Simulation summary

[HSE] rhombohedral double perovskite Ba2BiSbO6: volume = 15.6 Å³/atom; vs measured: volume 15.66 Å³/atom (diffraction)
[HSE] CdZn5S6 [R3], +1.5% uniaxial strain along [11-20]: volume = 20.9 Å³/atom
[GGA-PBEsol] Sr2CuPBi [P2_1/m, #11]: electronic density of states near the Fermi level (within about 0.2 eV) = 0.592 states/eV per atom, GH = 14.61 GPa, Young's modulus (Voigt–Reuss–Hill average) = 38.70 GPa, Voigt-Reuss-Hill Poisson ratio ν_VRH = 0.325, polycrystalline longitudinal sound velocity = 3.189 km s⁻¹, transverse wave speed cT in a polycrystalline solid = 1.625 km s⁻¹
[r²SCAN] ScWCr [Imma] (remark: doubtful: it includes the strain energy of another functional's geometry): formation energy = 0.24 eV per atom
[r²SCAN+rVV10] MoGeO2 [P3m1, #156], fixed MoSnO2 cell: average distance from each atom to its closest neighbor = 2.032 Å, avg. 1NN shell distance (Ge site) = 1.980 Å
[GGA-PBEsol] mercury selenide [I4/mmm, #139]: formation energy = -0.04 eV per atom; vs measured: HgSe (F-43m): formation enthalpy -59.5 kJ/mol (298 K)
[WC] Fe8Al3 [R-3m], no spin (remark: doubtful: it includes the strain energy of another functional's geometry): E − EFM (reference started ferromagnetic) = 379.1 meV per Fe atom
[PET-OMat-S (machine-learned potential)] cesium rubidium copper hydride CsRbCu2H4 [F-43m, #216] (remark: without LO-TO splitting): top zone-centre optical mode = 1464 cm^-1